Computed values

Task: estimate the HSE06 hybrid DFT result for monoclinic LaGaTe2 (space group P21/m).
Answer: computed least direct gap 1.60 eV and computed band gap with spin-orbit coupling 1.47 eV

Q: What does HSE06 hybrid DFT give for SiTeS (space group P21/c)?
A: The computed least direct gap is 3.01 eV, the density is 3.05 g/cm³ and the energy above competing phases is 28 meV/atom.

Task: estimate the HSE06 hybrid DFT result for orthorhombic K2Pd3S4 (space group Fddd).
Answer: computed least direct gap 2.26 eV

Q: What does HSEsol give for rhombohedral SrSn3S4 (space group R-3m)?
A: The computed least direct gap is 0.43 eV, the computed band gap with spin-orbit coupling is 0.39 eV, the density is 4.80 g/cm³ and the energy above competing phases is 104 meV/atom.

Q: What does HSE06 hybrid DFT give for orthorhombic lanthanum yttrium oxide (space group Pnma)?
A: The computed least direct gap is 6.33 eV.

Task: estimate the HSE06 hybrid DFT result for Mg4CdTe5 (space group I-4).
Answer: computed least direct gap 2.89 eV, density 4.13 g/cm³ and energy above competing phases 2 meV/atom

Q: What does HSE06 hybrid DFT give for trigonal BiGaTeO6 (space group P-31c)?
A: The computed least direct gap is 4.02 eV, the computed band gap with spin-orbit coupling is 3.11 eV, the density is 7.23 g/cm³ and the energy above competing phases is -35 meV/atom.
As measured, BiGaTeO6 (P312) has a band gap of 3.49 eV (298 K, UV-vis diffuse reflectance).

Task: estimate the HSE06 hybrid DFT result for trigonal SrZn2As2 (space group P-3m1).
Answer: computed least direct gap 1.10 eV, density 5.40 g/cm³ and energy above competing phases -96 meV/atom

Q: What does HSE06 hybrid DFT give for huntite-type holmium aluminum borate (remark: 4f levels left out)?
A: The computed least direct gap is 7.61 eV and the computed band gap with spin-orbit coupling is 7.52 eV.

Task: estimate the HSE06 hybrid DFT result for monoclinic Ga2Si2O7 (space group P21/c).
Answer: computed least direct gap 5.84 eV, density 4.21 g/cm³ and energy above competing phases 41 meV/atom

Q: What does r2SCAN+U give for cubic Mn3Cr2Si3O12 (space group Ia-3d)?
A: The computed least direct gap is 3.28 eV.

Q: What does HSE06 hybrid DFT give for orthorhombic bismuth sulfide?
A: The computed least direct gap is 2.00 eV.
Measurements on Bi2S3 (Pnma) find a smallest direct gap of 1.7 eV (electrodeposited film).

Q: What does HSE06 hybrid DFT give for monoclinic Ca3Ge2P4 (space group P21/c)?
A: The computed least direct gap is 1.44 eV.

Q: What does HSE06 hybrid DFT give for monoclinic FeSbSe (space group P21/c)?
A: The computed least direct gap is 1.46 eV.

Q: What does HSE06+D3 give for Mg2InPN4 (space group Pmn21)?
A: The computed least direct gap is 3.49 eV, the density is 4.51 g/cm³ and the energy above competing phases is 9 meV/atom.

Task: estimate the HSE06 hybrid DFT result for tetragonal MgSnP2 (space group I-42d).
Answer: computed least direct gap 2.11 eV